Simulation summary

PET-MAD-S 1.6+D3(BJ) (machine-learned potential) gives Te2As2Se in No. 166 a shear modulus (VRH average) of 18.75 GPa, a Young's modulus (Voigt–Reuss–Hill average) of 46.84 GPa, an elastic stiffness coefficient c11 of 75.12 GPa, an elastic stiffness coefficient c12 of 22.21 GPa, an elastic stiffness coefficient c13 of 16.64 GPa and an elastic stiffness coefficient c33 of 37.01 GPa. LDA gives a (101)-oriented surface of titanium iridium germanide (Ti2IrGe2) in No. 128 (9.6 Å slab) (remark: doubtful: it includes the strain energy of another functional's geometry) a surface energy γ of 1.61 J/m2. r²SCAN predicts that the (010) surface of YNbO4 in P2/c (5.4 Å film) has a calculated band gap Eg of 4.46 eV. When bulk YNbO4 (monoclinic fergusonite, C2/c) is measured, the band gap is 4.55 eV (powder, UV-vis diffuse reflectance). r²SCAN predicts that a (10-10)-oriented surface of Ta3V3Rh2 intermetallic in No. 155 (8.0 Å slab) has an electron work function of 4.10 eV. r²SCAN predicts that the (010) surface of La2RhSn4 in Amm2 (4.6 Å film) has a density of states N(E) averaged over approximately EF ± 0.2 eV of 0.580 states/eV per atom. r2SCAN+SOC gives a neutral Mo-on-Ta antisite (site 1 of 2) in Ta2WMoS8 in P3m1 (48-atom cell) a density of states N(E) averaged over approximately EF ± 0.4 eV of 0.287 states/eV per atom. r2SCAN+D3(BJ) predicts that the neutral S vacancy (V_S) (site 2 of 5) in ordered GaSe0.375S0.625 in No. 156 (48-atom supercell, referenced to the pure elements) has an energy of formation of 3.61 eV. r²SCAN predicts that Pb substituting for Sn in Sr2Rh3Sn in R-3m (1 in 4) has a density of states N(E) averaged over approximately EF ± 0.4 eV of 0.587 states/eV per atom. HSE06 gives the (110) surface of Co2PdNi2 in I4/mmm (7.2 Å film) (remark: doubtful: it includes the strain energy of another functional's geometry) a surface energy γ of 1.42 J/m2. HISS predicts that RuCoNi intermetallic in No. 12 has a density of states N(E) averaged over approximately EF ± 0.2 eV of 0.280 states/eV per atom, a degree of spin polarisation around EF of -15.96 % and a maximum local spin moment of 2.075 μ_B. r²SCAN gives LaRhIn2 intermetallic in No. 63 a density of states N(E) averaged over approximately EF ± 0.2 eV of 0.402 states/eV per atom. r²SCAN gives the (11-20) surface of IrCo4Ag3 in P3m1 (5.3 Å film) a surface energy γ of 1.62 J/m2. PBEsol predicts that HfSc3Zn2Al6 intermetallic in No. 160 has a ΔEf of -0.46 eV/atom. PBEsol gives the (10-10) surface of ScZr3Ru4 in R-3m (6.6 Å film) a calculated band gap Eg of 0.00 eV. GAM gives a (101) film of Ag6Al (about 9 Å thick ({771} on the underlying cubic axes), with Au for the outermost Ag) (remark: doubtful) a density of states N(E) averaged over approximately EF ± 0.2 eV of 0.307 states/eV per atom. HSE06 predicts that a (10-10)-oriented surface of scandium niobium boride (ScNb2B6) in No. 191 (13.9 Å slab) (remark: doubtful: it includes the strain energy of another functional's geometry) has a surface energy γ of 3.84 J/m2.